Simulation summary

monoclinic GaNbO₄ (001) (C2/m, monoclinic), 6.3 Å film by HSE06@PBE => computed lowest direct band-gap energy E_dir 5.851 eV
OsRuB4 (Pmm2), (110) surface, 12.2 Å film by r2SCAN => N(E) within ~0.2 eV of EF 0.287 states/eV per atom
rock-salt SiC (Fm-3m) by PBE => cell volume per atom 8.3 Å³ per atom [experiment: SiC (R3m): volume 10.36 Å³/atom (diffraction)]
TaWS2Se2 (P-6m2), neutral Ta vacancy, 24-atom cell, from the pure elements by r2SCAN+D3(BJ) => defect formation enthalpy ΔHf 5.88 eV
full-Heusler MnNi₂Sb by MACE-MPA-0 (machine-learned potential) => formation energy -0.14 eV/atom
orthorhombic LiH₂N (Fddd, orthorhombic) by PBEsol (remark: doubtful) => length of lattice vector c 10.45 Å
rhombohedral Zr₂N₂ClBr (R3m, rhombohedral), 2D sheet, 1 layer by LDA (remark: doubtful) => VBM depth below vacuum 6.86 eV
hexagonal W₂CSi (P-6m2, hexagonal) by r2SCAN => wavenumber of the lowest-lying optical phonon at the Brillouin zone centre (negative if imaginary) 145.4 1/cm